| Formula | Symmetry | System | experiment | Theory | Remark | Result |
|---|---|---|---|---|---|---|
| ZrRhCuIn | F-43m, no. 216 | (110) surface, 11.3 Å film | - | r2SCAN meta-GGA | - | nearest-neighbor distance averaged over all atoms 2.711 Å; z_max − z_min of the slab's atomic positions 9.331 Å; shortest interatomic distance 2.622 Å |
| CaMg2Au2 | P4/mmm | neutral Mg-on-Au antisite, 30-atom cell | - | r2SCAN meta-GGA | - | DOS within ~0.4 eV of EF 0.444 states/eV per atom |
| stibnite Sb2S3 | Pnma | As substituting for S (2-fold site), 1 in 24 | - | rVV10 | - | total magnetization of the cell 1 Bohr magnetons; largest atomic spin magnetic moment 0.408 Bohr magnetons |
| La2ScInO6 | P21/c, no. 14 | (010) surface, 5.7 Å film | - | DFT-LDA | - | valence band maximum below the vacuum level 5.23 eV |
| Sr3Ta2TiO9 | P-3m1, no. 164 | neutral Sr vacancy (site 1 of 2), 45-atom cell | - | r²SCAN+SOC | - | DOS within ~0.4 eV of EF 0.211 states/eV per atom |
| Co2Pt2Ni5 | C2/m | (100) surface, 10.2 Å film | - | WC | doubtful: it includes the strain energy of another functional's geometry | E_surf 3.11 J/m² |
| SrY2O4 | Fd-3m, no. 227 | - | SrY2O4 (Pnma): shear modulus 64 GPa (polycrystal, 99% dense, ultrasonic pulse-echo); SrY2O4 (orthorhombic, Pnma): Young's modulus 162 GPa | MACE-MPA-0 (machine-learned potential) | - | Hill-averaged shear modulus GH 40.37 GPa; Hill Young's modulus EH 107.3 GPa; C11 138.9 GPa; C12 88.25 GPa; C44 55.19 GPa; Poisson's ratio (Voigt–Reuss–Hill average) 0.330 |
| Zr2PtGa2 | P4/mbm, no. 127 | (100) surface, 16.2 Å film | - | HSE06 hybrid DFT | - | electron work function 3.53 eV |
| Sr2Pt5Ag5 | Pmmm | - | - | DFT (PBEsol) | - | DOS within ~0.4 eV of EF 0.394 states/eV per atom |
| CsCl-type TiRu | - | Cu atom occupying a Ti lattice site, 25% Cu | - | r2SCAN meta-GGA | - | cell parameter a 3.028 Å; avg. dopant–NN distance (8 neighbors) 2.623 Å; volume change per atom -3.670 % |
| Pb4SnS4Se | Imm2, no. 44 | (010) surface, 11.8 Å film | - | HSE06 hybrid DFT | - | computed direct band gap 1.710 eV |
| PtPd3As | C2/m, no. 12 | - | - | PBEsol+DMFT | - | maximum long-time d-shell magnetic moment in the paramagnetic phase 0.023 Bohr magnetons; largest instantaneous d-shell magnetic moment 0.730 Bohr magnetons; m*/m_band 1.038 |
| K3TaSeTe3 | R3m, no. 160 | Nb atom occupying a Ta lattice site, 1 in 4 | - | r2SCAN meta-GGA | - | cell parameter a 12.21 Å; c 7.078 Å; avg. dopant–NN distance (4 neighbors) 2.578 Å; volume change per atom -0.002 % |
| Y6PSe3S2 | C2/m, no. 12 | (010) surface, 17.7 Å film | - | r²SCAN+rVV10 | - | electron work function 2.57 eV |
| Mg2CuGaSe4 | I-42m, no. 121 | As atom occupying a Se lattice site, 1 in 20 | - | optPBE-vdW | - | energy of substitution 1.93 eV |
| Zr2Nb2C3 | R3m, no. 160 | neutral Nb vacancy (3-fold site), 28-atom cell, from the pure elements | - | DFT (PBEsol) | - | E_form 3.82 eV |